{"formula": "Cd3Mg", "case": "(0001) surface slab, thickness ≈ 10 Å", "xc": "PBEsol", "calculated band gap [eV]": 0.0}
{"formula": "Zn3MgO4", "sg": "Cm, #8", "xc": "HSE06@PBE", "calculated band gap [eV]": 3.0, "experiment": "Mg0.25Zn0.75O (alloy, wurtzite, P63mc): band gap = 3.8 eV (film, 300 K, optical absorption)"}
{"formula": "CdO", "sg": "Fm-3m", "case": "(001) surface, 16.5 Å film", "xc": "PBEsol", "calculated band gap [eV]": 0.0, "experiment": "bulk CdO (Fm-3m): optical gap = 2.5 eV"}
{"formula": "GaP", "xc": "LDA", "calculated band gap [eV]": 1.4, "experiment": "band gap = 2.25 eV (zincblende, indirect)"}
{"formula": "AlYN2", "sg": "P3m1, #156", "case": "(11-20) face, slab thickness = 6.9 Å", "xc": "r2SCAN", "calculated band gap [eV]": 2.0}
{"formula": "InTe", "sg": "P63/mmc, #194", "xc": "HSE06@PBE", "calculated band gap [eV]": 0.7, "experiment": "InTe (P63/mmc): band gap = 2.1 eV (film, 1 layer, scanning tunnelling spectroscopy)"}
{"formula": "Mg2Ge2C2SeS", "sg": "Fmm2", "xc": "PBEsol", "calculated band gap [eV]": 0.4}
{"formula": "KGeI3", "sg": "R3m, #160", "xc": "HSE06@PBE", "calculated band gap [eV]": 1.6}
{"formula": "InScNBi", "sg": "P3m1", "case": "(11-20) surface, 3.6 Å film", "xc": "PBE", "calculated band gap [eV]": 0.0}
{"formula": "GaInSe2", "sg": "P3m1, #156", "case": "two-dimensional structure, layer count 2", "xc": "PBE0@PBE", "calculated band gap [eV]": 2.4}
{"formula": "γ-CuI", "sg": "F-43m", "case": "(110) surface, 6.3 Å film", "xc": "HSE06+D3(BJ)", "calculated band gap [eV]": 2.0, "experiment": "bulk CuI (F-43m): band gap = 3.0 eV (approximate)"}
{"formula": "β-LiAl", "sg": "Fd-3m", "xc": "r2SCAN+D3(BJ)", "calculated band gap [eV]": 0.0, "experiment": "band gap = 0 eV (NaTl type, metallic, no gap)"}
{"formula": "SnO2", "case": "(100) surface slab, about 11 Å thick, with sulfur in place of the outermost oxygen", "xc": "PBE", "calculated band gap [eV]": 0.0}
{"formula": "NbHf4C5", "sg": "I4/mmm, #139", "case": "(110) face, slab thickness = 6.9 Å", "xc": "rev-vdW-DF2", "calculated band gap [eV]": 0.0}
{"formula": "2H-SiGe", "xc": "PBEsol", "calculated band gap [eV]": 0.3, "experiment": "Si0.5Ge0.5 (alloy, amorphous): optical gap = 1.43 eV (film, hydrogenated a-Si,Ge:H, about 50 at.% Ge, magnetron sputtered, Tauc plot)"}
{"formula": "Zn2SSe", "sg": "Pmc21, #26", "case": "(010) face, slab thickness = 20.5 Å", "xc": "PBEsol", "calculated band gap [eV]": 1.5}
{"formula": "Sn2Hf2S5Se2Te", "sg": "P1, #1", "xc": "LDA", "calculated band gap [eV]": 0.0}
{"formula": "LuF3", "sg": "P-3m1, #164", "case": "(10-10) face, slab thickness = 10.1 Å", "xc": "HSE06@PBE", "calculated band gap [eV]": 9.2}
{"formula": "In4Se3S", "sg": "Cm, #8", "xc": "r2SCAN+rVV10", "calculated band gap [eV]": 0.9}
{"formula": "fluorite CaF2", "xc": "HSE06@PBE", "calculated band gap [eV]": 9.2, "experiment": "band gap = 12.0 eV (298 K)"}
{"formula": "Cu2ClBr", "sg": "Pmc21, #26", "case": "(010) face, slab thickness = 6.6 Å", "xc": "PBE", "calculated band gap [eV]": 1.4}
{"formula": "Ta2TiGe2Si4", "sg": "C222", "xc": "rSCAN", "calculated band gap [eV]": 0.0}
{"formula": "InSe", "sg": "R3m, #160", "case": "two-dimensional structure, layer count 1", "xc": "optB88-vdW", "calculated band gap [eV]": 1.6, "experiment": "InSe (R3m): band gap = 1.47 eV (nanostructure, 5 layers, 300 K, Photoluminescence)"}
{"formula": "WRbCs3SeO6", "sg": "P3, #143", "xc": "LAK", "calculated band gap [eV]": 2.8}